First-principles data

According to WC, Ba2TiSnO6 in P4/mmm (on the lattice of Pb2TiSnO6) has a theoretical E_g^dir of 2.125 eV.
According to PET-MAD-S 1.6 (machine-learned potential), Si₂TaZr in R3̄m, no. 166 has a volume of 17.9 Å3/atom.
At the WC level, HgSbSe₂ in R3̄m, no. 166 shows a theoretical E_g of 0.00 eV.
According to rSCAN, lonsdaleite (C) in P6₃/mmc, no. 194 (at 2 GPa) has a theoretical E_g of 3.56 eV. As measured, C (diamond, Fd-3m) at ambient pressure has a band gap of 5.5 eV (bulk).
At the GGA-PBEsol level, a 2D form of AlI₄Na shows an a-axis length of 4.089 Å, a b lattice parameter of 7.701 Å, an average distance from each atom to its closest neighbor of 2.804 Å and a separation of the outermost nuclei along the surface normal of 3.239 Å.
According to GGA-PBEsol, ordered Hg₀.₆Zn₀.₄Se₀.₂Te₀.₈ in R3m, no. 160 (-1% (0001) biaxial strain) has an a-axis length of 4.375 Å, a length of lattice vector c of 54.81 Å, a crystallographic density D_x of 7.247 g/cm³, an average distance from each atom to its closest neighbor of 2.666 Å, a smallest first-neighbour distance of tellurium of 2.616 Å and a maximum distance from Te to its first-shell neighbors of 2.782 Å.
According to DFT-LDA, Co₂NiSn in Fm3̄m, no. 225 has a net magnetization of 0.48 μ_B/atom.
At the LAK level, CoFeO₆Sr₂ in P4/mmm, no. 123 shows a theoretical E_g of 0.00 eV.
According to GGA-PBE, Cd₂F₆Pb in I4/mmm, no. 139 has an a-axis length of 3.962 Å, a length of lattice vector c of 17.14 Å, a crystallographic density D_x of 6.740 g/cm³, an average distance from each atom to its closest neighbor of 2.413 Å, a smallest first-neighbour distance of lead of 2.538 Å and a maximum distance from Pb to its first-shell neighbors of 2.538 Å.
According to DFT-LDA, a sheet of SnPtSe4 (+2% biaxial strain in its plane) has a valence band maximum below the vacuum level of 5.77 eV.
At the PBE+U level, BaFeO₅P in C2, no. 5 shows a net magnetization of 0.21 μ_B/atom.
According to PBE+D3(BJ), 3R-MoS₂ (at 6 GPa) (remark: without LO-TO splitting) has a maximum zone-center phonon frequency (no LO-TO splitting) of 474 cm-1. Experimentally, MoS2 (P63/mmc) at ambient pressure has a highest zone-centre phonon of 470 cm⁻¹ (300 K, infrared reflectivity).
At the PET-OMat-S (machine-learned potential) level, GdScO3 in Pnma (-1.5% uniaxial strain along [100]) shows a volume of 12.7 Å3/atom. Experimentally, unstrained GdScO3 (Pnma) has a volume of 12.47 Å³/atom (diffraction).
At the DFT-LDA level, ScAl3N4 in Pm-3m (remark: doubtful: it includes the strain energy of another functional's geometry) shows a ΔE_f of -1.63 eV per atom.
At the Tersoff (force field) level, GeSi₅ in P3m1, no. 156 (at 2 GPa) shows a volume of 20.0 Å3/atom.
According to DFT-LDA, AgK₅Se₃ in P6̄2m, no. 189 has an electron effective mass of 0.23 m₀.
According to EAM (force field), CoFe₂Ni₂Pd₃ in Pmmm, no. 47 (+3% equibiaxial strain in (100), other strain components zero) has an E_strain of 23.01 meV atom⁻¹ and a mean in-plane stress σ_∥ (positive = tensile) of 9.066 GPa.
According to rev-vdW-DF2, BrINi in R3m, no. 160 (+2% equibiaxial strain in (0001), other strain components zero) has a net magnetization of 0.00 μ_B/atom.
According to GGA-PBEsol, H₄Na₂Pt in I4/mmm, no. 139 (-3% (100) biaxial strain) has an electron effective mass of 0.54 m₀.
According to GGA-PBEsol, GdN₂Y in P4/mmm, no. 123 has an a-axis length of 3.457 Å, a length of lattice vector c of 4.891 Å, a crystallographic density D_x of 7.788 g/cm³ and an average distance from each atom to its closest neighbor of 2.445 Å.
According to PET-MAD-S 1.6 (machine-learned potential), B1 CaS (-1.5% (001) biaxial strain) has an E_strain of 5.131 meV atom⁻¹ and a mean in-plane stress σ_∥ (positive = tensile) of -2.455 GPa.
According to GGA-PBEsol, ordered RbGeCl₁.₅Br₁.₅ in P4̄m2, no. 115 has a hole eff. mass (directional harmonic avg.) of 0.035 m₀.
According to HSE06@PBE, a 2D form of MoSSe has a theoretical E_g^dir of 1.999 eV.
At the HSE06@PBE level, ordered Mg₀.₅Zn₀.₅O in P6̄m2, no. 187 shows a theoretical E_g of 3.02 eV. Experimentally, Mg0.5Zn0.5O (alloy, P63mc) has a band gap of 4.5 eV (film).
At the GGA-PBE level, C₂SiTi in P3m1, no. 156 (in the HfSiC₂ lattice) shows an electron effective mass of 1.01 m₀.
At the GGA-PBE level, Cu6GaSn in Pmm2 (+1.6% biaxial strain in the (001) plane, other dimensions held) (remark: doubtful: the k-mesh, or the interpolation on it, may be too coarse) shows a density of states N(E) averaged over approximately E_F ± 0.2 eV of 0.293 states/eV per atom.
According to GGA-PBE, K₂NbO₆Sb in P4/mmm, no. 123 has a theoretical E_g of 0.68 eV.
At the GGA-PBE level, AlN in P6₃/mmc, no. 194 (remark: doubtful: it includes the strain energy of another functional's geometry) shows an energy difference ΔE vs. the rock salt (B1) structure of 159.4 meV atom⁻¹.
According to HSE06@PBE, AlGaInSb₃ in Imm2, no. 44 ([010]–[100] shear strain: +4.5%) has a theoretical E_g^dir of 0.753 eV.
At the GGA-PBEsol level, CdMg₂O₃ in Immm, no. 71 (-1.5% (001) biaxial strain) shows a maximum distance from Cd to its first-shell neighbors of 2.325 Å and a strain perpendicular to the (001) plane of 1.032 %.
According to GGA-PBE, CaSrMn2O6 in P4/mmm (remark: not the ground state) has a maximum spin magnetic moment on a single atom of 2.619 μ_B.
According to GGA-PBE, Cd4MnTe5 in Imm2 has an electron effective mass of 0.05 m₀.